Simulation summary

## MnBr2 (space group C2/m)
rev-vdW-DF2 results
V/N: 26.2 Å³ per atom

## orthorhombic Al₂YLaO₆ (space group Imm2), -3% [001] uniaxial strain
SevenNet-0 (machine-learned potential) results
V/N: 10.7 Å³ per atom

## InGaSe2 (space group R3m)
SevenNet-0+D3(BJ) (machine-learned potential) results
V/N: 27.3 Å³ per atom

## orthorhombic NiPtFe₂ (space group Pmmm), (010)-plane biaxial strain: +3%
PET-OMat-S (machine-learned potential) results
V/N: 13.0 Å³ per atom

## triclinic GaIn₅As₂P₄ (space group P1), -1% [010] uniaxial strain
MACE-MPA-0+D3(BJ) (machine-learned potential) results
V/N: 25.6 Å³ per atom

## rocksalt NaF (space group Fm-3m), +1% [110] uniaxial strain
LDA results
V/N: 11.5 Å³ per atom
experiment: unstrained NaF (Fm-3m): volume 12.49 Å³/atom (341 K, diffraction)

## rhombohedral ZrCl (space group R-3m)
PBE+D3(BJ) results
V/N: 22.2 Å³ per atom
experiment: volume 22.37 Å³/atom (diffraction)

## monoclinic Sn₅Si₆ (space group C2/c), at 6 gigapascals
PBEsol results
V/N: 19.7 Å³ per atom

## PdTe2 (space group P-3m1), -1% biaxial strain in the (0001) plane
PBE results
V/N: 25.8 Å³ per atom
experiment: unstrained PdTe2 (P-3m1): volume 23.90 Å³/atom (113 K, diffraction)

## cubic FeSi₂ (space group Fm-3m)
PBE results
V/N: 13.0 Å³ per atom
experiment: FeSi2 (P4/mmm): volume 12.47 Å³/atom (diffraction)

## cubic FeO (space group Fm-3m), (001)-plane biaxial strain: +0.5%
PBEsol results
V/N: 9.6 Å³ per atom
experiment: unstrained FeO (Fm-3m): volume 10.12 Å³/atom (298 K, diffraction)

## gamma-CuBr (space group F-43m), +1.6% uniaxial strain along [110]
GFN1-xTB (tight binding) results
V/N: 24.6 Å³ per atom
experiment: unstrained CuBr (F-43m): volume 23.03 Å³/atom (diffraction)

## tetragonal Al₄YN₅ (space group I4/mmm)
PBEsol results
V/N: 9.9 Å³ per atom

## tetragonal CrTiN₂ (space group P4/mmm)
PET-OMat-S (machine-learned potential) results
V/N: 9.2 Å³ per atom

## trigonal GaLaAs₂ (space group P3m1), at 4 gigapascals
PET-MAD-S 1.6 (machine-learned potential) results
V/N: 28.5 Å³ per atom

## tetragonal Ni (space group I4/mmm)
PBEsol results
V/N: 10.5 Å³ per atom
experiment: Ni (Fm-3m): volume 10.94 Å³/atom (293 K, diffraction)